At the optB86b-vdW level, C36 TaCo2 (space group P63/mmc) shows a net spin moment of 0.00 μB/atom.
At the DFT (PBEsol) level, CdZn₃O₄ (space group Amm2) shows a lowest Γ-point phonon frequency excluding acoustic modes (imaginary reported as negative) of 33.56 cm-1.
According to PET-OMat-S (machine-learned potential), Zn₄Se₃S (space group P4̄3m) has a lowest Γ-point phonon frequency excluding acoustic modes (imaginary reported as negative) of 72.64 cm-1.
According to HSE06@PBE, InS (space group P6₃/mmc) has a calculated E_gap of 1.52 eV. Experiment gives InS (orthorhombic, Pnnm) a band gap of 2.11 eV (single crystal, 10 K, optical absorption).
At the r2SCAN+D4 level, Ga₃Al₂As₅ (space group R3m) shows a volume of 22.6 Å³/atom.
At the DFT-LDA level, Ti₃PtSi₄ (space group Pm) shows a DOS within ~0.2 eV of E_F of 0.640 states/eV per atom.
At the MACE-MPA-0 (machine-learned potential) level, TiVO₄ (space group P4̄2₁m) shows a volume of 10.5 Å³/atom.
According to DFT (PBEsol), SnGeSi₂O₈ (space group C2) (ε_[100] = +1.6%, uniaxial) has an effective mass of electrons of 0.61 m0.
According to PET-OMAD-S (machine-learned potential), face-centered cubic Ag has a modulus of rigidity (Hill average) of 40.62 GPa, a Hill Young's modulus E_H of 108.8 GPa, an elastic stiffness constant C11 of 148.1 GPa, an elastic stiffness constant C12 of 94.57 GPa, an elastic stiffness constant C44 of 53.69 GPa and a ν_H of 0.339. Experiment gives it a shear modulus of 30.3 GPa (fcc), a Young's modulus of 82.7 GPa (293 K, isotropic aggregate), a C11 of 122.2 GPa (single crystal), a C12 of 89.4 GPa (single crystal), a C44 of 45.4 GPa (fcc, single crystal, 298 K, adiabatic) and a Poisson's ratio of 0.38 (bulk).
According to SevenNet-0 (machine-learned potential), Cd3Zn2Se5 (space group R3m) has a volume of 27.4 Å³/atom.
At the PET-OMat-S (machine-learned potential) level, PtZnOSe (space group R3m) shows a volume of 15.8 Å³/atom.
At the DFT-LDA level, SiO₂ (space group P6₂22) (under an applied pressure of 5 GPa) shows a calculated E_gap of 7.17 eV. Measurements on SiO2 (amorphous, fused silica) at ambient pressure find a band gap of 9.0 eV (298 K).
According to PBE+D3(BJ), NbReS₃Te (space group P3m1) has a volume of 18.8 Å³/atom.
According to DFT (PBE), NaGaTe₂ (space group I4/mcm) (in the unit cell of NaInTe₂) has a calculated smallest valence-to-conduction band gap at the same k-point of 0.319 eV.
At the r2SCAN+rVV10 level, W3ReS7Te (space group P3m1) shows a DOS within ~0.4 eV of E_F of 0.158 states/eV per atom.
At the r2SCAN+D3(BJ) level, LiSe₂NbO₇ (space group Cmcm) shows a volume of 13.2 Å³/atom.